formula, space group, case, method, mean atomic volume [Å3/atom], experiment
RbBrF2, P63/mmc, -, PET-OMat-S (machine-learned potential), 28.7, -
TiRuCoP2, I-4m2, -, MS1, 12.9, -
zinc-blende BeO, -, -, SevenNet-l3i5+D3(BJ) (machine-learned potential), 6.8, BeO (P63mc): volume 6.90 Å³/atom (diffraction)
Sn2Pb2CGe3, Pmm2, -, DFT (LDA), 24.8, -
PdAu₂AgIn, P3m1, -, DFT-r2SCAN, 19.6, -
WMoCuAl₉, P312, -, DFT-r2SCAN, 14.9, -
YNbO₄, P2/c, 7.5 GPa, r2SCAN+D3(BJ), 11.6, YNbO4 (C2/c) at ambient pressure: volume 12.36 Å³/atom (diffraction)
TaNb₃Mo₃Al, R3, -, PET-OMAD-S (machine-learned potential), 16.5, -
Ba₂SH₂, P-3m1, 4.5 GPa, DFT (LDA), 22.1, -
ZrV2CuN, P4/mmm, -, DFT-r2SCAN, 13.4, -
ScHfCu₄, P4/mmm, -, DFT-HSE06, 15.2, -
ZnNbF₆, P312, 15 GPa, DFT-r2SCAN, 10.8, -
Sc₂Se₃, Immm, uniaxially strained by +0.5% along [010], PET-OMat-S (machine-learned potential), 24.8, -
β-Li₃Sb, -, -, optPBE-vdW, 17.7, volume 17.64 Å³/atom (diffraction)
PtNi, R-3m, +1% isotropic strain within the (11-20) plane, GAM, 14.0, -
Ba₂SrLa₃Ca₆, I4mm, -, DFT-PBEsol, 42.5, -
A15 Mo, -, -, BEEF-vdW, 16.1, Mo (Im-3m): volume 15.59 Å³/atom (diffraction)
In₄GeSb₂S, I-42m, -, mBEEF, 31.6, -
ScIn₂AlN₄, I-4, -, DFT (LDA), 13.4, -
La₂O₂Se, P-3m1, 2 GPa, optB88-vdW, 20.4, La2O2Se (P-3m1) at ambient pressure: volume 20.44 Å³/atom (diffraction)
BaSrCdF₆, Imm2, -, DFT-PBEsol, 16.0, -
TiSnS₃Te, P3m1, -, r2SCAN+D3(BJ), 23.1, -
CuAl₃, P2/c, -, PET-OMat-S (machine-learned potential), 15.0, -
RbPbSbCl6, P312, -, DFT-r2SCAN, 35.7, -